Computed values

Q: What does r2SCAN give for ScBP$_{2}$ (P$\bar{3}$m1) (under 7.5 GPa)?
A: The relative change in volume ΔV/V$_{0}$ is -5.935 %.

When Si3N4 (P63/m) at ambient pressure is measured, the volume is 10.40 Å³/atom (295 K, diffraction).
Q: What does GFN1-xTB (tight binding) give for beta-trisilicon tetranitride (P6$_{3}$/m) (under 5 GPa)?
A: The average volume per atom is 11 Å3/atom.

Q: What does PW91 give for Ti$_{2}$Ag (I4/mmm) (ε = +3% along [110], all other strain components zero)?
A: The D(E) averaged from about 0.2 eV below to about 0.2 eV above E$_{F}$ is 0.703 states/eV per atom and the average Fermi velocity is 3.365 10⁵ m/s.

As measured, MnTe (P63/mmc) has a volume of 24.89 Å³/atom (diffraction).
Task: estimate the SevenNet-l3i5 (machine-learned potential) result for manganese monotelluride (Fm$\bar{3}$m) (remark: not the ground state).
Answer: average volume per atom 24 Å3/atom

Q: What does PBEsol give for MgZnO$_{2}$ (P3m1)?
A: The energy difference ΔE with respect to the Cm phase is -1.65 meV atom⁻¹.

Q: What does PBEsol give for Fe$_{4}$SnGe$_{7}$ (Amm2) ((100) in-plane biaxial strain of -1%)?
A: The longest Sn–neighbour distance in the first coordination sphere is 3.127 angstrom and the strain along the (100) plane normal is 0.593 %.

Q: What does PBEsol give for KAu2BN2 (I4/mmm)?
A: The average volume per atom is 15 Å3/atom.

Task: estimate the HSE06 result for 2H-barium manganese trioxide (P6$_{3}$/mmc).
Answer: total magnetic moment per atom 0.6 μB per atom